We ran CAM-B3LYP on wolframite-type magnesium wolframate (based on the r2SCAN crystal structure) and found that its calculated smallest direct band-gap energy E_g,dir is 8.06 eV. Measurements on it find a band gap of 4.06 eV (wolframite, monoclinic).

We ran HSE06 with spin-orbit coupling on chalcopyrite CGSe (space group I-42d, tetragonal) (based on the r2SCAN crystal structure) and found that its calculated smallest direct band-gap energy E_g,dir is 1.29 eV. Measurements on CuGaSe2 (I-42d) find a band gap of 1.68 eV (chalcopyrite).

When In4Te3 (space group Pnnm) (on the r2SCAN+rVV10 structure) is calculated with mTASK, the calculated smallest direct band-gap energy E_g,dir is 0.60 eV. Experiment gives it a band gap of 0.48 eV.

When cadmium iron oxide spinel ferrite (cell and ions relaxed in r2SCAN+U) is calculated with LC-ωPBE, the calculated smallest direct band-gap energy E_g,dir is 8.81 eV. Experiment gives CdFe2O4 (alloy, Fd-3m) a smallest direct gap of 2.1 eV (film, 130 nm, optical absorption).

When zinc-blende BeSe (space group F-43m) (on the r2SCAN structure) is calculated with an optimally tuned hybrid with spin-orbit coupling, the calculated smallest direct band-gap energy E_g,dir is 6.01 eV. In the lab, it shows a smallest direct gap of 5.5 eV (zincblende, direct gap at zone centre).

When calcium metagermanate perovskite (space group Pnma, orthorhombic) is calculated with r2SCAN, the calculated smallest direct band-gap energy E_g,dir is 2.96 eV.

We ran B3LYP on zincblende zinc monoselenide (space group F-43m, cubic) and found that its calculated smallest direct band-gap energy E_g,dir is 2.34 eV. Experiment gives it a band gap of 2.82 eV.

When monoclinic bismuth iron molybdate (Bi3FeMo2O12) (space group C2/c, monoclinic) is calculated with RPBE, the calculated smallest direct band-gap energy E_g,dir is 1.49 eV.

When β-cadmium tellurite (based on the r2SCAN crystal structure) is calculated with CAM-B3LYP, the calculated smallest direct band-gap energy E_g,dir is 6.89 eV.

We ran G₀W₀@PBE on monoclinic In2Li2SiS6 (space group Cc, monoclinic) (based on the r2SCAN crystal structure) and found that its calculated smallest direct band-gap energy E_g,dir is 3.62 eV. Experimentally, it has a band gap of 3.61 eV (powder).

We ran r2SCAN+rVV10 on CaFe2O4-type strontium indium oxide and found that its calculated smallest direct band-gap energy E_g,dir is 2.66 eV. When it is measured, the band gap is 3.6 eV (tunnel structure).

We ran HSE06+D3 on Hg7InS6Cl5 (space group P-1) and found that its calculated smallest direct band-gap energy E_g,dir is 2.59 eV.